Calculated properties

1. MgZnO2 in P3m1, no. 156, +4.5% [1-100]/[11-20] shear strain: PBE calculated smallest direct gap 1.657 eV; vs measured: MgZnO2 (alloy, P63mc): band gap 4.5 eV (film)
2. HfTiO4 in P2/c: LDA calculated smallest direct gap 2.852 eV
3. tin monoxide in Pmn21, no. 31, at 3 GPa: HSE06 calculated smallest direct gap 2.464 eV; vs measured: SnO (P4/nmm) at ambient pressure: smallest direct gap 2.27 eV
4. NaMgAs in P4/nmm, no. 129, at 2 GPa: GW (G0W0@LDA) calculated smallest direct gap 1.888 eV